Q: What does r2SCAN+rVV10 give for trigonal CuPdTe3 [P3m1] (NM calculation)?
A: The volume is 25.4 Å³/atom.

Q: What does r2SCAN+rVV10 give for hexagonal WSb2Se5 [P6_3/mmc]?
A: The volume is 24.3 Å³/atom.

Task: estimate the DFT (r2SCAN) result for orthorhombic MnFeGe2 [Imm2].
Answer: net magnetic moment 0.00 μB/atom

Task: estimate the hybrid DFT (HSE06) result for Sr3Sc2O7 [I4/mmm].
Answer: calculated band gap 0.00 eV

Q: What does DFT (r2SCAN) give for monoclinic Mn2Au3Si [P2_1/m]?
A: The net magnetic moment is 1.37 μB/atom.

Q: What does hybrid DFT (HSE06) give for tetragonal Cs2ZnGe4S10 [I-4]?
A: The calculated least direct gap is 3.94 eV, the density is 2.97 g/cm³ and the energy above competing phases is 8 meV/atom.

In experiments on Na2Se (Fm-3m), the volume is 26.31 Å³/atom (diffraction).
Q: What does SCAN give for antifluorite Na2Se?
A: The volume is 25.5 Å³/atom.

Task: estimate the DFT (r2SCAN) result for monoclinic CuPd2F6 [C2/m].
Answer: calculated least direct gap 1.40 eV

Q: What does DFT (r2SCAN) give for the (101) surface plane of triclinic Bi5Mn7O18 [P-1]?
A: The surface energy is 0.42 J/m2.

Q: What does r2SCAN+rVV10 give for orthorhombic RbBC7 [Ama2]?
A: The formation energy is -0.12 eV/atom.

Q: What does DFT (r2SCAN) give for SrPb(SeO4)2 [I-4]?
A: The net magnetic moment is 0.00 μB/atom.

Task: estimate the r2SCAN+rVV10 result for orthorhombic Ga(CO3)F [Pna2_1].
Answer: net magnetic moment 0.00 μB/atom

Q: What does r2SCAN+U give for monoclinic CoFeVO5 [C2/c]?
A: The bulk modulus is 134 GPa.

Q: What does r2SCAN+rVV10 give for the (0001) surface plane of rhombohedral InSn3Sb [R-3m]?
A: The surface energy is 0.72 J/m2.

Task: estimate the DFT (r2SCAN) result for Hf2MnIn [P4/mmm].
Answer: bulk modulus 131 GPa

Task: estimate the DFT (PBEsol) result for tetragonal V4PtGa3 [P-4m2].
Answer: density 9.22 g/cm³, energy above competing phases 37 meV/atom and states at Fermi level 1.00 per eV per atom

Q: What does r2SCAN+rVV10 give for triclinic SnNb2O5 [P-1]?
A: The net magnetic moment is 0.00 μB/atom.

Q: What does DFT (r2SCAN) give for the (0001) surface plane of hexagonal MgVMo3N6 [P-6c2]?
A: The work function is 2.87 eV.

Q: What does DFT (r2SCAN) give for monoclinic TaCo4Ge4 [P2_1]?
A: The largest atomic moment is 1.16 μB, the magnetisation is 0.01 T and the size of the spin polarisation at Fermi level is 36 %.

Q: What does DFT (r2SCAN) give for orthorhombic CoNi2Ge2 [Pbcm]?
A: The net magnetic moment is 0.00 μB/atom.

Q: What does DFT (r2SCAN) give for monoclinic FePd6 [C2/m]?
A: The shear modulus is 61 GPa and the Young's modulus is 165 GPa.

Task: estimate the r2SCAN+U result for Cu4CrTiO6 [Cm].
Answer: bulk modulus 132 GPa

Task: estimate the hybrid DFT (HSE06) result for ThVO4 [Cmc21].
Answer: largest atomic moment 0.71 μB, magnetisation 0.00 T and lead of parallel spins over the best other order -18 meV per magnetic atom

Q: What does ab initio molecular dynamics (r2SCAN, at a learned potential's melting point) give for monoclinic NaIn3 [C2/m] (temperature: melting, phases: both)?
A: The volume of the crystal at the calculated melting point, by ab initio dynamics is 29.66 Å³ per atom.